DFT results

Compound  Symmetry  System  Method  Remark  Result  measured
Al1 Ga1 S6 Sc2  No. 146  uniaxial [0001] strain of -2%  DFT (PBEsol)  -  elastic strain energy 2.128 meV/atom; uniaxial normal stress (compression negative) -1.757 GPa  -
S  No. 152  -  DFT (PBE)  -  shear modulus (VRH average) 4.09 GPa; isotropic Young's modulus in the Voigt–Reuss–Hill (VRH) scheme 10.29 GPa; single-crystal elastic constant C11 2.76 GPa; single-crystal elastic constant C12 1.07 GPa; single-crystal elastic constant C13 1.69 GPa  S (Fddd): Young's modulus 19.5 GPa; S (orthorhombic, Fddd): shear modulus 5.3 GPa (single crystal, 298 K, isotropic average)
ZrPtS2Se2  -  sheet, +0.75% biaxial strain in its plane  HSE06@PBE  doubtful  ionization energy 5.92 eV  -
Ge7 Sn1  No. 8  -  DFT (PBE)  -  d_min(Ge–first shell) 2.473 Å; longest Ge–neighbour distance in the first coordination sphere 2.667 Å  -
Cu1 O2 Sr1  No. 123  in the unit cell of CaCuO₂  DFT (PBE)  -  average nearest-neighbor distance ⟨dNN⟩ 2.083 Å; average nearest-neighbor distance at the 8-coordinate Sr site 2.515 Å  -
Ba1 Cu1 Ga1 P2  No. 119  uniaxial [100] strain of -1%  DFT (PBEsol)  -  atomic volume 19.6 Å3/atom  -
tetragonal NiZn  -  -  DFT (LDA)  -  atomic volume 11.1 Å3/atom  volume 12.19 Å³/atom (diffraction)
HfTaN2  P-6m2  -  DFT (PBEsol)  -  lowest zone-center optical phonon frequency (negative if imaginary) 121.0 cm^-1  -
bcc Co  -  -  DFT (r2SCAN)  -  density of states N(E) averaged over approximately EF ± 0.2 eV 0.941 states/eV per atom; Fermi-surface average of vF 4.998 10⁵ m/s; spin polarization near the Fermi level -71.56 %; largest on-site spin moment 2.032 Bohr magnetons  Co (Im-3m): ordered moment 1.7 μB (film, for Co)
Ca2 Cu3 O5  No. 71  -  DFT (PBE)  -  density of states N(E) averaged over approximately EF ± 0.2 eV 0.439 states/eV per atom  -
wurtzite CdS  No. 186  biaxially strained by +2.4% in the (0001) plane, cell otherwise fixed  PBE0@PBE  -  calculated smallest valence-to-conduction band gap at the same k-point 2.694 eV  unstrained CdS (greenockite, P63mc): band gap 2.4 eV
Al1 In1 N2  No. 187  in the unit cell of GaAlN₂  DFT (PBEsol)  -  lowest zone-center optical phonon frequency (negative if imaginary) -374.8 cm^-1  -
As4 I4 S1 Se3  No. 6  -  PET-MAD-S 1.6+D3(BJ) (machine-learned potential)  -  atomic volume 28.7 Å3/atom  -
Au7 Pd1  No. 65  uniaxial [100] strain of -3%  DFT (PBEsol)  -  lattice parameter along the a axis 5.607 Å; b-axis lattice constant 16.45 Å; lattice parameter c 2.919 Å; crystallographic density Dx 18.32 g/cm^3; average nearest-neighbor distance ⟨dNN⟩ 2.787 Å; d_min(Au–first shell) 2.771 Å  -
Co4 N1  No. 221  -  DFT (PBE)  -  average nearest-neighbor distance ⟨dNN⟩ 2.014 Å; lattice parameter along the a axis 3.721 Å; average distance from the Co site to its first coordination shell 2.374 Å  a = 3.738 Å
La2 O6 Sn1 Sr1  No. 14  at a pressure of 1.5 GPa  DFT (PBEsol)  -  longest La–neighbour distance in the first coordination sphere 2.569 Å; ΔV/V -1.610 %  -
zinc blende AlP  -  under biaxial strain of +1.5% in the (001) plane  DFT (PBE)  -  static dielectric constant ε0 10.4  unstrained AlP (F-43m): static permittivity 9.8 (compilation)
WTi3Si4  Pmm2  -  PET-MAD-S 1.6 (machine-learned potential)  -  E_f -0.35 eV per atom  -
cubic LaTiO3  Pm-3m  +1.2% biaxial strain in the (001) plane  DFT (PBEsol)  -  atomic volume 12.1 Å3/atom  unstrained LaTiO3 (Pm-3m): volume 12.05 Å³/atom (diffraction)
Ge11 Si4 Sn1  No. 6  under biaxial strain of +2% in the (010) plane  MACE-MPA-0 (machine-learned potential)  -  atomic volume 24.0 Å3/atom  -
Co1 Fe2 Ni1  No. 65  -  PET-OMat-S (machine-learned potential)  -  lowest zone-center optical phonon frequency (negative if imaginary) 106.9 cm^-1  -
Ba3 Hf1 O9 Sn2  No. 65  -  LAK  doubtful: it includes the strain energy of another functional's geometry  E_f -2.97 eV per atom  -
Cs1 O2 V1  No. 64  -  DFT (r2SCAN)  -  largest on-site spin moment 1.840 Bohr magnetons  -
Pb3 S2 Se2 Zn1  No. 8  -  DFT (LDA)  -  calculated band gap 0.79 eV  -